First-principles data

Within DFT (PBEsol), a two-dimensional crystal of ordered Hf0.5Zr0.5Se2 is found to have a unit cell dimension a of 3.729 Å, a b-axis length of 6.445 Å, an average nearest-neighbour interatomic distance of 2.658 Å, a distance between the outermost atomic planes of 3.155 Å, a shortest Se–neighbor distance in the first coordination shell of 2.652 Å and a longest Se bond length in the first coordination shell of 2.677 Å.
Within DFT (PBE), CoCu2Ni [P3m1] is found to have a unit cell dimension a of 2.515 Å, a unit-cell parameter c of 8.344 Å, a density of 8.890 g/cc, an average nearest-neighbour interatomic distance of 2.485 Å, a shortest Ni–neighbor distance in the first coordination shell of 2.455 Å and a longest Ni bond length in the first coordination shell of 2.557 Å.
Within DFT (PBEsol), GaLiP2Sr [I-4m2] ([110] axis strained uniaxially by -1%) is found to have a unit cell dimension a of 3.879 Å, a unit-cell parameter c of 12.72 Å, a density of 3.924 g/cc, an average nearest-neighbour interatomic distance of 2.595 Å, a shortest Sr–neighbor distance in the first coordination shell of 3.210 Å and a longest Sr bond length in the first coordination shell of 3.243 Å.
Within DFT (PBEsol), B4MnTa [R3m] ((0001) in-plane biaxial strain of -1%) is found to have a unit cell dimension a of 2.965 Å, a unit-cell parameter c of 20.18 Å, a density of 9.047 g/cc, an average nearest-neighbour interatomic distance of 1.896 Å, a shortest B–neighbor distance in the first coordination shell of 1.712 Å and a longest B bond length in the first coordination shell of 2.034 Å.
LiNbO3-type ZnGeO3 [R3c] was studied in DFT (PBE), where its unit cell dimension a equals 5.092 Å, its unit-cell parameter c equals 13.28 Å, its density equals 6.217 g/cc, its average nearest-neighbour interatomic distance equals 1.923 Å, its shortest O–neighbor distance in the first coordination shell equals 1.903 Å and its longest O bond length in the first coordination shell equals 2.005 Å.
Within DFT (PBEsol), CrN3NbTi [P-3m1] ([0001] axis strained uniaxially by +3.6%) is found to have a unit cell dimension a of 2.974 Å, a unit-cell parameter c of 14.94 Å, a density of 6.817 g/cc, an average nearest-neighbour interatomic distance of 2.104 Å, a shortest N–neighbor distance in the first coordination shell of 2.059 Å and a longest N bond length in the first coordination shell of 2.194 Å.
AgAuPd2 [C2/m] (5 GPa) was studied in DFT (PBE), where its unit cell dimension a equals 9.364 Å, its b-axis length equals 2.822 Å, its unit-cell parameter c equals 4.908 Å, its density equals 13.46 g/cc, its average nearest-neighbour interatomic distance equals 2.819 Å and its shortest Pd–neighbor distance in the first coordination shell equals 2.818 Å.
Experiment gives CaMn2As2 (P-3m1) a = 4.238, c = 7.033 Å (trigonal CaAl2Si2-type, 300 K, hexagonal setting, powder XRD Rietveld). Within DFT (PBE), CaMn2As2 [P-3m1] is found to have a unit cell dimension a of 4.159 Å, a unit-cell parameter c of 6.963 Å, a density of 4.773 g/cc, an average nearest-neighbour interatomic distance of 2.556 Å, a shortest Ca–neighbor distance in the first coordination shell of 3.022 Å and a longest Ca bond length in the first coordination shell of 3.022 Å.
Within DFT (PBEsol), CaCl6PbSn [P312] ((0001) in-plane biaxial strain of -2.4%) is found to have a unit cell dimension a of 6.902 Å, a unit-cell parameter c of 6.287 Å, a density of 3.704 g/cc, an average nearest-neighbour interatomic distance of 2.752 Å, a shortest Ca–neighbor distance in the first coordination shell of 2.729 Å and a longest Ca bond length in the first coordination shell of 2.729 Å.
Within PBE+D3(BJ), MoS2Se2Ta [P-6m2] ((0001) in-plane biaxial strain of -3%) is found to have a unit cell dimension a of 3.186 Å, a unit-cell parameter c of 12.46 Å, a density of 7.561 g/cc, an average nearest-neighbour interatomic distance of 2.482 Å, a shortest Mo–neighbor distance in the first coordination shell of 2.408 Å and a longest Mo bond length in the first coordination shell of 2.408 Å.
In experiments on NiO6Ta2 (trirutile, P42/mnm), a = 4.722, c = 9.15 Å. Within DFT (LDA), trirutile-type NiO6Ta2 (AFM, alternating (001) planes) is found to have a unit cell dimension a of 4.682 Å, a unit-cell parameter c of 8.952 Å, a density of 8.742 g/cc and an average nearest-neighbour interatomic distance of 1.975 Å.
Within DFT (PBEsol), CoFe2Ni [Pmmm] ((100) in-plane biaxial strain of +3%) is found to have a unit cell dimension a of 2.429 Å, a b-axis length of 3.582 Å, a unit-cell parameter c of 5.145 Å, a density of 8.506 g/cc, an average nearest-neighbour interatomic distance of 2.429 Å and a shortest Ni–neighbor distance in the first coordination shell of 2.429 Å.
Within DFT (PBE), ordered InSb0.75P0.25 [P-43m] is found to have a unit cell dimension a of 6.464 Å, a density of 5.260 g/cc and an average nearest-neighbour interatomic distance of 2.727 Å.
In the lab, unstrained ClOY (PbFCl type, P4/nmm) shows a = 3.903, c = 6.597 Å. tetragonal ClOY ((110) in-plane biaxial strain of +4.5%) was studied in DFT (PBE), where its unit cell dimension a equals 3.954 Å, its unit-cell parameter c equals 7.061 Å, its density equals 4.232 g/cc, its average nearest-neighbour interatomic distance equals 2.528 Å, its shortest O–neighbor distance in the first coordination shell equals 2.264 Å and its longest O bond length in the first coordination shell equals 2.264 Å.
GeSi2 [Cm] (2 GPa) was studied in DFT (PBE), where its unit cell dimension a equals 14.50 Å, its b-axis length equals 3.891 Å, its unit-cell parameter c equals 9.303 Å, its density equals 3.393 g/cc, its average nearest-neighbour interatomic distance equals 2.371 Å and its shortest Si–neighbor distance in the first coordination shell equals 2.345 Å.
Within rVV10, MoCrSe6 [Pm] (at 1.5 GPa) is found to have a unit cell dimension a of 5.788 Å, a b-axis length of 7.021 Å, a unit-cell parameter c of 6.041 Å, a density of 4.800 g/cc, an average nearest-neighbour interatomic distance of 2.247 Å and a shortest Cr–neighbor distance in the first coordination shell of 2.147 Å.